Simulation summary

C15 Zn2Hf (+1.6% biaxial strain parallel to (001)) was studied in r2SCAN, where its intrinsic resistivity at 300 K equals 59.7 micro-ohm cm.
AlB2-type zirconium diboride (-0.8% biaxial strain parallel to (11-20)) was studied in PBEsol, where its intrinsic resistivity at 300 K equals 4.6 micro-ohm cm. In the lab, unstrained ZrB2 (AlB2 type, P6/mmm) shows a resistivity of 9.2 μΩ cm (293 K).
anti-NiAs-type niobium nitride (+2.4% biaxial strain parallel to (0001)) was studied in PBEsol, where its intrinsic resistivity at 300 K equals 16.0 micro-ohm cm. As measured, unstrained NbN (cubic, Fm-3m) has a resistivity of 58 μΩ cm.
Within PBEsol, B2 MgAg (space group Pm-3m) (+2.4% biaxial strain in the (110) plane, other dimensions held) is found to have an intrinsic resistivity at 300 K of 4.5 micro-ohm cm. As measured, unstrained MgAg (Pm-3m) has a resistivity of 4.873 μΩ cm.
Within PBEsol, fluorite-type nickel disilicide (pressure: 6 GPa) is found to have an intrinsic resistivity at 300 K of 11.3 micro-ohm cm. In the lab, NiSi2 (Fm-3m) at ambient pressure shows a resistivity of 50 μΩ cm (295 K).
Mo3Ta (space group P4/mmm) (same cell size and shape as WMo3) was studied in r2SCAN, where its intrinsic resistivity at 300 K equals 4.1 micro-ohm cm.
MoHfC (space group P3m1) was studied in PBEsol, where its intrinsic resistivity at 300 K equals 113.1 micro-ohm cm.
YP (yttrium phosphide) (space group Fm-3m) was studied in r2SCAN (remark: doubtful), where its intrinsic resistivity at 300 K equals 33.8 micro-ohm cm.
fluorite-type lanthanum dihydride was studied in r2SCAN, where its intrinsic resistivity at 300 K equals 21.7 micro-ohm cm. Experimentally, LaH2 (Fm-3m) has a resistivity of 30 μΩ cm (295 K).
Within PBEsol, Cu5Ca (space group P6/mmm) is found to have an intrinsic resistivity at 300 K of 5.6 micro-ohm cm.
Within PBEsol, Ti2CGe MAX phase (-0.75% strain applied along the [0001] axis) is found to have an intrinsic resistivity at 300 K of 16.1 micro-ohm cm. Experimentally, unstrained Ti2CGe (211 MAX phase, P63/mmc) has a resistivity of 30 μΩ cm (300 K).
Within PBEsol, rock-salt lanthanum monoselenide (remark: doubtful) is found to have an intrinsic resistivity at 300 K of 18.4 micro-ohm cm. When LaSe (Fm-3m) is measured, the resistivity is 50 μΩ cm (NaCl type).
cubic Laves phase LaPt2 was studied in r2SCAN, where its intrinsic resistivity at 300 K equals 26.6 micro-ohm cm.
rock-salt hafnium carbide (space group Fm-3m) (-1.5% strain applied along the [001] axis) was studied in PBEsol, where its intrinsic resistivity at 300 K equals 12.9 micro-ohm cm. Measurements on unstrained HfC (Fm-3m) find a resistivity of 40 μΩ cm (ceramic).
Within r2SCAN, Au (space group Fm-3m) is found to have an intrinsic resistivity at 300 K of 2.9 micro-ohm cm. Experiment gives it a resistivity of 2.35 μΩ cm (fcc, 293 K).
B2 RuAl (space group Pm-3m) was studied in r2SCAN, where its intrinsic resistivity at 300 K equals 6.9 micro-ohm cm. Experiment gives it a resistivity of 14.3 μΩ cm (polycrystal, 300 K, van der Pauw).
Within r2SCAN, hcp yttrium (space group P63/mmc) is found to have an intrinsic resistivity at 300 K of 60.5 micro-ohm cm. Experimentally, it has a resistivity of 59 μΩ cm (hcp, 298 K).
Na (sodium) (space group Im-3m) (+1% biaxial strain parallel to (110)) was studied in r2SCAN, where its intrinsic resistivity at 300 K equals 3.1 micro-ohm cm. Experimentally, unstrained Na (Im-3m) has a resistivity of 4.88 μΩ cm (298 K).
SnAg3 (space group P-3m1) was studied in PBEsol, where its intrinsic resistivity at 300 K equals 6.5 micro-ohm cm. When SnAg3 (Cu3Ti type (oP8), Pmmn) is measured, the resistivity is 12.5 μΩ cm.
B11 AgZr was studied in PBEsol, where its intrinsic resistivity at 300 K equals 14.7 micro-ohm cm.
WTaC (space group P3m1) (same cell size and shape as TaNbC) was studied in r2SCAN, where its intrinsic resistivity at 300 K equals 15.8 micro-ohm cm.
Within r2SCAN, VMoCSi (space group P3m1) is found to have an intrinsic resistivity at 300 K of 71.0 micro-ohm cm.
Within r2SCAN, VZrC (space group R3m) is found to have an intrinsic resistivity at 300 K of 36.8 micro-ohm cm.
Within PBEsol, CsCl-type AgLi (space group Pm-3m) is found to have an intrinsic resistivity at 300 K of 7.4 micro-ohm cm.